Compound, Symmetry, System, Theory, Average volume per atom [Å3/atom], measured
ordered LaScHf0.5Zr0.5Pt2, "C222, no. 21", -, r2SCAN+SOC, 22.9, -
RhCo7, "Fm-3m, no. 225", -, PBEsol, 11.0, -
Al2Hf2O7, "C2/m, no. 12", -, r2SCAN+rVV10, 12.0, -
Mn4NiAl5, "P4/mmm, no. 123", +1% biaxial strain in the (100) plane, r2SCAN, 13.3, -
ScPtPd2, "P4/mmm, no. 123", -, SevenNet-0 (machine-learned potential), 16.1, -
InAl5P2As4, "P3m1, no. 156", at 1.5 GPa, LDA, 22.0, -
Cs2SnBrCl3I2, "Aem2, no. 39", -, PET-OMat-S (machine-learned potential), 41.2, -
ordered MoSSe0.5Te0.5, "P21/m, no. 11", -, PBEsol, 21.0, -
SnSSe, P63mc, -, rev-vdW-DF2, 24.8, -
Ba2CdBr6, "P-31m, no. 162", -, LDA, 33.1, -
Ta3B2, "P4/mbm, no. 127", -, OFR2, 12.5, -
CsSrCO3F, P-6m2, -3% biaxial strain in the (11-20) plane, HSE06, 17.2, -
BeZnSi2As4, "I-4, no. 82", -, MACE-MPA-0 (machine-learned potential), 20.9, -
VTa2Si2, P4/mbm, -, r2SCAN, 14.8, -
c-BN, -, -2% biaxial strain in the (111) plane, PBEsol, 5.7, unstrained BN (F-43m): volume = 5.91 Å³/atom (diffraction)
hexagonal close-packed Ni, -, -3% biaxial strain in the (10-10) plane, MEAM (force field), 10.5, "unstrained Ni (Fm-3m): volume = 10.94 Å³/atom (293 K, diffraction)"